hexagonal Laves phase ScOs₂ / vdW-DF2 / net moment 0.00 μB per atom
covellite CuS / r²SCAN / lattice constant a 3.770 Å / lattice constant c 16.352 Å [expt.: a = 3.8 Å]
SmBiW₂O₉ [Pnma], based on the r2SCAN crystal structure / G0W0@HSE06 (remark: 4f levels left out) / calculated band gap 5.05 eV
BaY2CuO5 [Pnma] / r²SCAN / calculated band gap 1.61 eV
C15 ZrMo₂ / HSE / isotropic shear modulus 68.5 GPa / isotropic Young's modulus 185 GPa / isotropic Poisson's ratio 0.351 / elastic constant C11 286 GPa / elastic constant C12 168 GPa / elastic constant C13 168 GPa [expt.: shear modulus 66.1 GPa (C15 Laves, polycrystal, corrected for porosity, sample contains 5% Mo, pulse-echo ultrasound)]
zinc-blende AlP [F4̄3m] / vdW-DF2 / TO phonon at Γ 414 cm⁻¹ [expt.: zone-centre TO phonon 13.2 THz]
zabuyelite (Li2CO3) [C2/c] / BEEF-vdW / energy of formation -1.95 eV per atom [expt.: formation enthalpy -1200 kJ/mol (thermochemical compilation)]
InCl₃ [C2/m] / vdW-DF-cx / calculated least direct gap 3.59 eV
orthorhombic SiP [Cmc21] / HSE / lattice constant a 3.514 Å / lattice constant b 20.444 Å / lattice constant c 15.588 Å [expt.: a = 3.526, b = 20.563, c = 13.666 Å (single crystal, 293 K, single-crystal X-ray diffraction, on the paper's own axes)]
Ba₆BiB₃S₁₂ [P2₁/c] / RPBE (remark: it relaxed far from the starting structure) / lattice constant a 13.361 Å / lattice constant b 21.610 Å / lattice constant c 8.811 Å / cell angle β 102.69 degrees
Cs₂ZnGe₃Te₈ [P2₁2₁2₁] / optB88-vdW / lattice constant a 8.225 Å / lattice constant b 13.170 Å / lattice constant c 18.971 Å [expt.: a = 8.134, b = 13.114, c = 18.826 Å (293 K, diffraction, on the paper's own axes)]
K3Ta2AsS11 [Cc] / revTPSS / energy of formation -0.87 eV per atom
Ba₂YCu₄O₈ [Cmmm] / vdW-DF-cx / lattice constant a 3.872 Å / lattice constant b 26.849 Å / lattice constant c 3.826 Å [expt.: a = 3.871, b = 27.231, c = 3.84 Å (295 K, diffraction, on the paper's own axes)]
CsCl-type TlI / revPBE / lattice constant a 4.398 Å [expt.: a = 4.2 Å (cP2)]
L12 ScPt3 [Pm-3m] / revPBE / energy of formation -1.03 eV per atom [expt.: formation enthalpy -380 kJ/mol, or -0.98 eV/atom]
delafossite PdCrO₂ / GGA-PBE / isotropic shear modulus 63.4 GPa / isotropic Young's modulus 169 GPa / isotropic Poisson's ratio 0.332 / elastic constant C11 216 GPa / elastic constant C12 94.0 GPa / elastic constant C13 135 GPa
Cu₁₂Sb₄S₁₃ [I4̄3m] / OFR2 / net moment 0.00 μB per atom
zinc-blende ZnTe / revTPSS / volume 28.5 Å³ per atom [expt.: volume 28.22 Å³/atom (diffraction)]
B2 ErAu / PET-OMat (a learned potential that was trained on PBE), at its own relaxed structure and not DFT's / volume 22.7 Å³ per atom [expt.: volume 22.08 Å³/atom (diffraction)]
Ni4B3 [Pnma] / GGA-PBEsol / volume 8.2 Å³ per atom [expt.: volume 8.36 Å³/atom (diffraction)]
CuB₂O₄ [I4̄2d] / HSEsol / net moment 0.10 μB per atom
hexagonal CrH [P63/mmc] / vdW-DF-cx / net moment 0.00 μB per atom
α-La₂S₃ / GGA-PBE / lattice constant a 7.624 Å / lattice constant b 4.163 Å / lattice constant c 15.892 Å [expt.: a = 7.66, b = 4.22, c = 15.95 Å (diffraction, on the paper's own axes)]
chalcopyrite CdGeP2 [I-42d], on the r2SCAN structure / G0W0@r2SCAN, plus r2SCAN's shift by spin-orbit coupling / calculated least direct gap 1.64 eV [expt.: band gap 1.8 eV (chalcopyrite, 298 K)]
Ba₃Gd₂P₄S₁₆ [Pbcn] / HSEsol / spin moment of Gd 6.99 μB
Na7Co2O6 [C2/c] / rev-vdW-DF2 / energy of formation -1.35 eV per atom
rock-salt NbC [Fm-3m] / r2SCANh / volume 11.2 Å³ per atom [expt.: volume 11.16 Å³/atom (diffraction)]
Heusler Ni₂ZrSn / r2SCAN+D3 / volume 15.1 Å³ per atom [expt.: volume 15.38 Å³/atom (diffraction)]
schafarzikite (FeSb₂O₄) / B3LYP / calculated band gap 2.51 eV
wüstite (FeO) / PBE+U / lattice constant a 3.148 Å / lattice constant c 7.358 Å [expt.: a = 4.31 Å (fcc)]
monoclinic NaNiO₂ / GGA-PBE / bulk modulus 108 GPa [expt.: bulk modulus 119.6 GPa (monoclinic Jahn-Teller distorted layered, 290 K, high-pressure neutron powder diffraction)]
alpha-Cd₃P₂ [P4₂/nmc] / optB88-vdW / lattice constant a 8.847 Å / lattice constant c 12.429 Å [expt.: a = 8.746, c = 12.28 Å (tetragonal)]